Calculated properties

Formula; Space group; System; Theory; Remark; m_e* [mₑ]; observed
beta-Sn₃N₄; P6₃/m, hexagonal; -; mBJ; -; 0.17; -
Al12P9Sb2As; Cm; -; GGA-PBE; doubtful; 0.34; -
MoWO₆; Pm, monoclinic; -; rev-vdW-DF2; doubtful; 0.74; -
SnGeF₄; P2₁, monoclinic; sheet, 1-layer-thick film; rVV10; doubtful; 2.29; -
ZnMgGe₂O₆; R3, rhombohedral; -; r²SCAN; -; 0.30; -
HfZn₂GeO₆; R3, rhombohedral; -; mBJ; -; 0.40; -
LaKC₂O₆; Cm, monoclinic; -; GGA-PBEsol; doubtful; 5.11; -
Sn₂Ge₂SeS₇; -; sheet; PBE+D3(BJ); -; 0.39; -
AlScSe₃; P3m1, trigonal; -; LDA; -; 0.53; -
HfGeSn2O8; Immm; -; PW91; -; 0.22; -
In₆P₂As₃Sb; Cm, monoclinic; -; r²SCAN; doubtful: the gap is so narrow that the bands may be inverted; 0.03; -
Al₂ScB₅N₈; Cm, monoclinic; -; r²SCAN; -; 0.48; -
3R-MoSe₂; -; -; LDA; -; 0.54; MoSe2 (1H monolayer, P63/mmc): electron mass = 0.8 m_e (monolayer, temperature dependence of Shubnikov-de Haas oscillation amplitude)
Na₂KSbS₄; I-42m, tetragonal; -; r²SCAN; doubtful; 0.93; -
Cd2Sn2AsP3; C2; -; LDA; doubtful: the gap is so narrow that the bands may be inverted; 0.02; -
V4Fe4BiAs3; P-43m; -; r²SCAN; -; 0.61; -
CdAgAsS₃; Cc, monoclinic; -; GGA-PBEsol; -; 0.41; -
Nb₃SbO₁₀; Cm, monoclinic; -; GGA-PBE; doubtful; 1.54; -
WSeTe; Pnnm, orthorhombic; -; LDA; -; 0.44; -
GaAlSbAs; Pm; -; PBE+D3(BJ); doubtful: the gap is so narrow that the bands may be inverted; 0.03; -
InLiRbCsCl₆; R3m, rhombohedral; -; vdW-DF; -; 0.82; -
Cd₄MgSe₅; R3m, rhombohedral; -; PBEsol+D3; -; 0.08; -
Ga₂AlInO₆; R3, rhombohedral; -; GGA-PBEsol; -; 0.24; -
Mo₂W₂TeS₃Se₄; Pm, monoclinic; -; PBE+D3(BJ); doubtful; 0.68; -